{"formula": "Al2CaS4", "sg": "#7", "xc": "HSE06 hybrid DFT", "calculated E_gap [eV]": 4.65, "experiment": "Al2CaS4 (Fddd): optical gap = 4.83 eV (at 13 K, by optical absorption, on a single crystal)"}
{"formula": "GaHTe2", "sg": "#9", "xc": "HSEsol", "ΔH_f [eV atom⁻¹]": -0.16}
{"formula": "LaPt4B", "sg": "P6/mmm", "xc": "DFT (PBE)", "net spin moment [μB/atom]": 0.00}
{"formula": "AlPt2Y", "sg": "#194", "case": "compare: mixture", "xc": "RPBE against the same mixture", "energy above the competing-phase mixture (RPBE) [meV/atom]": 13}
{"formula": "sperrylite (PtAs2)", "xc": "r2SCAN meta-GGA", "atomic volume [Å3/atom]": 18.1, "experiment": "volume = 17.70 Å³/atom (diffraction)"}
{"formula": "HgPb2Cl6", "sg": "#189", "xc": "r2SCAN+rVV10", "net spin moment [μB/atom]": 0.00}
{"formula": "TiVMo2O6", "sg": "R3", "xc": "r2SCAN+U+rVV10", "D_calc [g/cm^3]": 5.78, "decomposition energy ΔE_d (compound minus competing phases) [meV/atom]": 24}
{"formula": "Tl2AgFeF6", "sg": "Fm-3m", "xc": "r2SCAN meta-GGA", "maximum local magnetic moment [Bohr magnetons]": 3.98, "magnetization [T]": 0.00, "lowest energy among non-FM spin configurations, referenced to FM [meV per magnetic atom]": -11}